When NbTa2Mo3 (space group Amm2, No. 38) is calculated with PET-OMAD-S (machine-learned potential), the volume per atom is 16.4 Å³/atom.

When Mg2Si (space group Fm-3m) is calculated with hybrid DFT (HSE06), the volume per atom is 21.1 Å³/atom. When Mg2Si (Fm-3m) is measured, the volume is 21.34 Å³/atom (diffraction).

We ran PET-OMat-S (machine-learned potential) on Co4Hf3V (space group Im-3m, No. 229) and found that its volume per atom is 14.9 Å³/atom.

When Hf2SnS5Te (space group P1, No. 1) is calculated with DFT (LDA), the volume per atom is 23.1 Å³/atom.

We ran vdW-DF3-opt2 on Pt2Al (space group Fm-3m, No. 225) and found that its volume per atom is 16.1 Å³/atom.

We ran DFT-PBEsol on AlBiO3 (space group C2/m, No. 12) (+1% biaxial strain in the (001) plane) and found that its volume per atom is 12.2 Å³/atom.

When Ta4CuAg2 (space group Cmmm, No. 65) is calculated with hybrid DFT (HSE06), the volume per atom is 16.8 Å³/atom.

We ran rVV10 on HfSnS4 (space group P-3m1) and found that its volume per atom is 23.2 Å³/atom.